Simulation summary

GeSi6C6Sn [R3m], +2% uniaxial strain along [11-20] by PBE → a 3.232 angstrom, c-axis length 57.84 angstrom, ρ 4.065 g/cc, average nearest-neighbor distance 1.945 angstrom, shortest Si–X distance (X in the first shell) 1.846 angstrom, longest Si bond length in the first coordination shell 1.979 angstrom
ZrSi₂O₆ [No. 21] by LDA+U → calculated band gap 4.94 eV
Pd₂PtNiSi₄ [No. 6] by PBEsol → density of states within about 0.2 eV of the Fermi energy 0.269 states/eV per atom
HfTiSnSiO₈ [No. 119], at 16 GPa by HSE06 → calculated lowest direct band-gap energy E_dir 4.869 eV
2H-barium cobaltite [No. 194] by PBEsol → density of states within about 0.2 eV of the Fermi energy 0.468 states/eV per atom, spin polarization around the Fermi energy -93.17 %, largest single-site spin moment (m_max) 0.776 μ_B; vs experiment: ordered moment 0.53 μB (for Co, by neutron diffraction, on a powder)
KYSn₂O₆ [No. 38], at 7.5 GPa by PBEsol → electron band mass 0.25 m_e
Ca₂TaSnO₆ [No. 123] by LDA (remark: doubtful: it includes the strain energy of another functional's geometry) → formation energy from the elements -2.76 eV/atom
SnGe₂Si₃N₈ [No. 5], (001)-plane biaxial strain: -2.4% by r²SCAN → longest Sn bond length in the first coordination shell 1.979 angstrom, strain along the (001) plane normal 1.475 %
HfZr₂NbO₈ [No. 21] by SevenNet-0 (machine-learned potential) → G_VRH 24.05 GPa, Young's modulus E in the Hill approximation 68.59 GPa, Hill-averaged Poisson ratio 0.426, polycrystalline longitudinal elastic wave velocity vl 5.785 km/s, transverse elastic wave velocity in the polycrystal 2.077 km/s, ΘD (elastic) 288.5 K
Ge₃Si₅ [No. 38], (100)-plane biaxial strain: +2% by Tersoff (force field) → mean atomic volume 21.6 A^3/atom
SnHf₃Se₈ [No. 81] by HSE06@PBE → calculated lowest direct band-gap energy E_dir 2.447 eV
Ga₄P₃ [No. 166] by rev-vdW-DF2 (remark: doubtful) → density of states within about 0.2 eV of the Fermi energy 0.313 states/eV per atom
Ga2AlBAs4 [P3m1], -4.5% uniaxial strain along [1-100] by PBE → energy relative to the unstrained structure 15.50 meV atom⁻¹, stress along the uniaxial loading direction (positive for tension) -5.280 GPa
TaNb₃Co₁₂ [No. 25], -3.6% uniaxial deformation along [010] by PBEsol → density of states within about 0.4 eV of the Fermi energy 1.074 states/eV per atom, energy relative to the unstrained structure 18.83 meV atom⁻¹, stress along the uniaxial loading direction (positive for tension) -14.83 GPa
hexagonal-diamond Ge [P63/mmc], at 4.5 GPa by PBEsol (remark: doubtful) → lowest Γ-point phonon frequency excluding acoustic modes (imaginary reported as negative) 41.60 1/cm
KNiP3O9 [R3], +1.5% biaxial strain in the (11-20) plane by PBE → calculated band gap 1.76 eV